crystal & space group & system & observed & theory & remark & result \\
\hline
ordered Sn0.5Ge1.5C & P3m1, No. 156 & at 5 GPa & - & WC & - & atomic volume 16.2 Å³/atom \\
PtSe & R3m, No. 160 & +1% biaxial strain in the (0001) plane & - & PET-OMAD-S (machine-learned potential) & without LO-TO splitting & maximum zone-center phonon frequency (no LO-TO splitting) 221 cm^-1 \\
Sr2Mg3O5 & Immm, No. 71 & +1.6% uniaxial strain along [001] & - & rVV10 & - & calculated lowest direct bandgap 1.754 eV \\
PbNb2O6 & C2/m & +3% biaxial strain in the (001) plane, other dimensions held & - & MACE-MPA-0 (machine-learned potential) & without LO-TO splitting & maximum zone-center phonon frequency (no LO-TO splitting) 786 cm^-1 \\
CsIn2 & Imma & - & - & HSE06 hybrid DFT & - & atomic volume 37.2 Å³/atom \\
IrPt & P4/mmm, No. 123 & - & - & PET-OMat-S (machine-learned potential) & - & atomic volume 15.0 Å³/atom \\
ordered TiSi0.5Ge0.5O4 & I-4m2, No. 119 & - & - & rVV10 & - & calculated lowest direct bandgap 2.577 eV \\
Pb3SnSe4 & P4/mmm, No. 123 & - & - & WC & - & calculated band gap E_g 0.00 eV \\
Cu3Ag & P-6m2, No. 187 & - & - & DFT (PBEsol) & - & min. optical phonon freq. at Γ (imag. as negative) 60.41 cm^-1; ρ_ph(300 K) in the ab plane 2.896 micro-ohm cm; ρ_c (phonon-limited, 300 K) 2.866 micro-ohm cm; electron-phonon coupling constant λ 0.189; 300 K electron mean free path 26.97 nm \\
IrRuO4 & P-421m, No. 113 & 2 + 2 superlattice & - & HISS & - & density of states within about 0.4 eV of the Fermi energy 0.288 states/eV per atom \\
PdAu2 & C2/m, No. 12 & - & - & HSE06 hybrid DFT & - & atomic volume 16.6 Å³/atom \\
Ca3BiBrCl2 & P4/mmm, No. 123 & - & - & r2SCAN meta-GGA & - & calculated density 3.597 g cm⁻³; mean nearest-neighbour distance 2.998 angstrom; unit cell dimension a 6.087 angstrom; lattice constant c 5.982 angstrom; average Bi-site bond length (6 nearest neighbors) 3.026 angstrom \\
ZnO (zinc oxide) & R3m, No. 160 & +3% uniaxial strain along [0001] & unstrained ZnO (P63mc): highest zone-centre phonon = 551.7 cm⁻¹ (single crystal, 10 K, inelastic neutron scattering) & DFT (PBEsol) & without LO-TO splitting & maximum zone-center phonon frequency (no LO-TO splitting) 537 cm^-1 \\
ZrPd2Ag & I4/mmm & - & - & DFT (PBEsol) & - & min. optical phonon freq. at Γ (imag. as negative) 138.0 cm^-1; ρ_ph(300 K) in the ab plane 9.593 micro-ohm cm; ρ_c (phonon-limited, 300 K) 10.21 micro-ohm cm; electron-phonon coupling constant λ 0.158; 300 K electron mean free path 15.73 nm \\
Cu2HgZrSe2Te2 & Fmm2, No. 42 & +1% biaxial strain in the (100) plane & - & PET-OMat-S (machine-learned potential) & - & atomic volume 28.1 Å³/atom \\
ordered Mg0.25Zn0.75S & R3m, No. 160 & on the lattice of MgZn3Se4 & - & r2SCAN meta-GGA & - & min. optical phonon freq. at Γ (imag. as negative) 55.22 cm^-1 \\
HfTa3Ga4Sb4 & I4mm, No. 107 & - & - & PET-MAD-S 1.6 (machine-learned potential) & - & G_H 76.68 GPa; E_VRH 185.0 GPa; C11 247.4 GPa; C12 3.05 GPa; C13 59.93 GPa; C33 205.7 GPa \\
ZrRhPdAu & Pmmm & +0.8% uniaxial strain along [010] & - & PET-MAD-S 1.6 (machine-learned potential) & - & min. optical phonon freq. at Γ (imag. as negative) 110.3 cm^-1 \\
CdInSbSe & R3m, No. 160 & - & - & SevenNet-l3i5 (machine-learned potential) & - & G_H 12.86 GPa; E_VRH 34.91 GPa; C11 59.64 GPa; C12 32.75 GPa; C13 29.25 GPa; C33 64.58 GPa \\
KAlS2 & R-3m, No. 166 & - & - & SOGGA & - & C13 29.19 GPa; C33 116.6 GPa; C44 33.56 GPa; Poisson's ratio (Voigt–Reuss–Hill average) 0.249; longitudinal wave speed c_L in a polycrystal 6.340 km s⁻¹; transverse sound velocity v_t of the polycrystalline aggregate 3.666 km s⁻¹ \\
BaPtSn2Si & I4mm, No. 107 & - & - & HSE06 hybrid DFT & - & K_0 77 GPa \\
IrPdSi2 & Pmc21 & - & - & PET-OMat-S (machine-learned potential) & - & G_H 79.81 GPa; E_VRH 208.2 GPa; Poisson's ratio (Voigt–Reuss–Hill average) 0.304; longitudinal wave speed c_L in a polycrystal 5.333 km s⁻¹; transverse sound velocity v_t of the polycrystalline aggregate 2.828 km s⁻¹; θ_D from elastic constants 383.6 K \\
Al2B5N6P & R3m, No. 160 & +1.5% biaxial strain in the (0001) plane & - & r2SCAN meta-GGA & - & strain component in the direction normal to (0001) -0.418 % \\
W2Cu & P-3m1, No. 164 & - & - & DFT (PBEsol) & - & atomic volume 14.5 Å³/atom \\
h-boron nitride & - & - & hole mobility = 20 cm²/(V s) (hexagonal (h-BN)) & PBEsol on HSE06 bands with spin–orbit coupling & - & basal-plane hole mobility at 300 K 116.1 cm² V⁻¹ s⁻¹; hole mobility μ_h along [001] at 300 K 23.74 cm² V⁻¹ s⁻¹; longitudinal hole mobility μ_h (along the stress, T = 300 K) 116.1 cm² V⁻¹ s⁻¹; mean hole mobility transverse to the applied stress at 300 K 69.90 cm² V⁻¹ s⁻¹ \\
Ti4BN3 & Pm-3m, No. 221 & - & - & HSE06 hybrid DFT & - & density of states within about 0.2 eV of the Fermi energy 0.282 states/eV per atom \\
Si3C2Ge & I-4m2 & - & - & DFT (PBEsol) & - & atomic volume 13.1 Å³/atom \\
Al2GeS & I-42d, No. 122 & - & - & DFT (PBEsol) & - & atomic volume 21.8 Å³/atom \\
wurtzite beryllium oxide & - & +3.6% uniaxial strain along [1-100] & unstrained BeO (P63mc): density = 3 g/cm³ (fiber); unstrained BeO (hexagonal, P63mc): a = 2.698, c = 4.38 Å & r2SCAN meta-GGA & - & unit cell dimension a 2.763 angstrom; lattice constant c 4.353 angstrom; calculated density 2.951 g cm⁻³; mean nearest-neighbour distance 1.651 angstrom; smallest first-neighbour distance of oxygen 1.651 angstrom; distance from O to its farthest first-shell neighbor 1.682 angstrom \\
Mo3PdSe8 & R-3 & - & - & DFT (PBEsol) & - & atomic volume 19.2 Å³/atom \\
zinc-blende GaSb & F-43m & +3.6% shear strain between [001] and [110] & - & rev-vdW-DF2 & - & energy relative to the unstrained structure 4.163 meV/atom; shearing stress 1.207 GPa \\
Rb3KI8 & Cm & - & - & DFT (PBEsol) & without LO-TO splitting & maximum zone-center phonon frequency (no LO-TO splitting) 152 cm^-1 \\